{"formula": "N6Sb4Se", "sg": "No. 58", "case": "at 2 gigapascals", "xc": "DFT (LDA)", "volume per atom [Å^3/atom]": 14.9}
{"formula": "Pb2Se3 (lead selenide)", "sg": "No. 167", "case": "biaxial ε∥ = -0.5%, (0001) plane", "xc": "GFN1-xTB (tight binding)", "volume per atom [Å^3/atom]": 27.4}
{"formula": "CsCl-type rhodium aluminide", "case": "biaxial ε∥ = +0.75%, (001) plane", "xc": "mBEEF", "volume per atom [Å^3/atom]": 13.1}
{"formula": "MnPd intermetallic", "sg": "No. 123", "xc": "DFT (LDA)", "remark": "not the ground state", "volume per atom [Å^3/atom]": 13.8, "expt.": "volume = 14.84 Å³/atom (diffraction)"}
{"formula": "Y2ScNbO7 (yttrium scandium niobium oxide)", "sg": "No. 63", "xc": "DFT (PBEsol)", "volume per atom [Å^3/atom]": 12.4}
{"formula": "Ti3MoAlCo intermetallic", "sg": "No. 38", "xc": "DFT (PBEsol)", "volume per atom [Å^3/atom]": 14.6}
{"formula": "LuHgPb intermetallic", "sg": "No. 194", "xc": "HISS", "remark": "doubtful: the cell's symmetry or starting geometry may have kept it from a lower structure", "volume per atom [Å^3/atom]": 25.4}
{"formula": "Sr2Pd3AgBi4", "sg": "P-4m2", "xc": "DFT (PBEsol)", "volume per atom [Å^3/atom]": 25.5}
{"formula": "Eu2MnH6", "sg": "P-3m1", "xc": "DFT (r2SCAN)", "remark": "doubtful: it relaxed to a cell whose proportions differ from the given one's by over 8%", "volume per atom [Å^3/atom]": 11.1}
{"formula": "TiGaBr6 (titanium gallium bromide)", "sg": "No. 148", "xc": "SevenNet-0 (machine-learned potential)", "volume per atom [Å^3/atom]": 29.1}
{"formula": "Pt7Pb intermetallic", "sg": "No. 225", "xc": "DFT (r2SCAN)", "volume per atom [Å^3/atom]": 16.2}
{"formula": "Cr2TaWN4", "sg": "P3m1", "xc": "DFT (PBEsol)", "volume per atom [Å^3/atom]": 11.0}
{"formula": "Li2GeTe3", "sg": "Imm2", "xc": "SCAN0", "volume per atom [Å^3/atom]": 29.8}
{"formula": "cotunnite HfO2", "sg": "Pnma", "xc": "DFT (r2SCAN)", "volume per atom [Å^3/atom]": 9.8, "expt.": "HfO2 (P21/c): volume = 11.53 Å³/atom (diffraction)"}
{"formula": "AgHgSbSe2", "sg": "No. 11", "xc": "DFT (PBEsol)", "volume per atom [Å^3/atom]": 27.3}
{"formula": "cobalt monogermanide", "sg": "No. 194", "xc": "MS2", "volume per atom [Å^3/atom]": 13.2}
{"formula": "BaGa4O7", "sg": "Pmn21", "case": "-0.5% biaxial strain in the (001) plane", "xc": "DFT (r2SCAN)", "volume per atom [Å^3/atom]": 14.2}
{"formula": "red lead", "sg": "No. 135", "case": "-2.4% [110] uniaxial strain", "xc": "PET-OMat-S (machine-learned potential)", "volume per atom [Å^3/atom]": 19.4, "expt.": "unstrained Pb3O4 (P42/mbc): volume = 18.20 Å³/atom (293 K, diffraction)"}
{"formula": "C16H4F10N4", "sg": "No. 2", "case": "at 4 gigapascals", "xc": "MACE-MPA-0+D3(BJ) (machine-learned potential)", "volume per atom [Å^3/atom]": 9.2, "expt.": "C16H4F10N4 (P-1) at ambient pressure: volume = 10.82 Å³/atom (100 K, diffraction)"}
{"formula": "BaMg2Ag4 intermetallic", "sg": "No. 139", "xc": "SevenNet-0 (machine-learned potential)", "volume per atom [Å^3/atom]": 23.2}
{"formula": "Ba2UMnS6 (barium uranium manganese sulfide)", "sg": "No. 225", "case": "+1.5% [110] uniaxial strain", "xc": "SevenNet-0 (machine-learned potential)", "volume per atom [Å^3/atom]": 25.2}
{"formula": "Ba2LaTaO6 (barium lanthanum tantalum oxide)", "sg": "No. 148", "case": "-0.75% [1-100] uniaxial strain", "xc": "MACE-MPA-0 (machine-learned potential)", "volume per atom [Å^3/atom]": 16.6}
{"formula": "rutile tungsten dioxide", "case": "biaxial ε∥ = +0.5%, (100) plane", "xc": "DFT (PBEsol)", "volume per atom [Å^3/atom]": 10.9, "expt.": "unstrained WO2 (P21/c): volume = 11.09 Å³/atom (diffraction)"}
{"formula": "C3H9ClSi", "sg": "P21/m", "case": "+2% biaxial strain in the (100) plane", "xc": "PET-OMat-S+D3(BJ) (machine-learned potential)", "volume per atom [Å^3/atom]": 11.2, "expt.": "unstrained C3H9ClSi (P21/m): volume = 11.72 Å³/atom (157 K, diffraction)"}
{"formula": "ordered Sn0.1Ge0.1Si0.8", "sg": "No. 44", "case": "+2% [001] uniaxial strain", "xc": "hybrid DFT (HSE06)", "volume per atom [Å^3/atom]": 21.8}
{"formula": "HfN2SiZr4", "sg": "No. 187", "case": "biaxial ε∥ = +2.4%, (0001) plane", "xc": "DFT (r2SCAN)", "volume per atom [Å^3/atom]": 17.2}
{"formula": "AlBi4In4P", "sg": "No. 44", "xc": "DFT (r2SCAN)", "volume per atom [Å^3/atom]": 34.1}
{"formula": "BaCu2TiS4", "sg": "I222", "case": "at 1.5 GPa", "xc": "DFT (r2SCAN)", "volume per atom [Å^3/atom]": 22.2}
{"formula": "CdCu2GeSe2Te2", "sg": "No. 5", "case": "biaxial ε∥ = -2.4%, (010) plane", "xc": "DFT (PBEsol)", "volume per atom [Å^3/atom]": 24.8}
{"formula": "Ta9Cu", "sg": "Cmmm", "case": "at 4.5 GPa", "xc": "PET-OMAD-S (machine-learned potential)", "volume per atom [Å^3/atom]": 16.7}
{"formula": "vacancy-ordered double perovskite cesium tellurium bromide", "sg": "No. 225", "case": "+0.75% [001] uniaxial strain", "xc": "DFT (PBEsol)", "volume per atom [Å^3/atom]": 35.8, "expt.": "unstrained Cs2TeBr6 (Fm-3m): volume = 35.71 Å³/atom (diffraction)"}
{"formula": "CaFS2Sb", "sg": "No. 129", "xc": "rev-vdW-DF2", "volume per atom [Å^3/atom]": 20.3}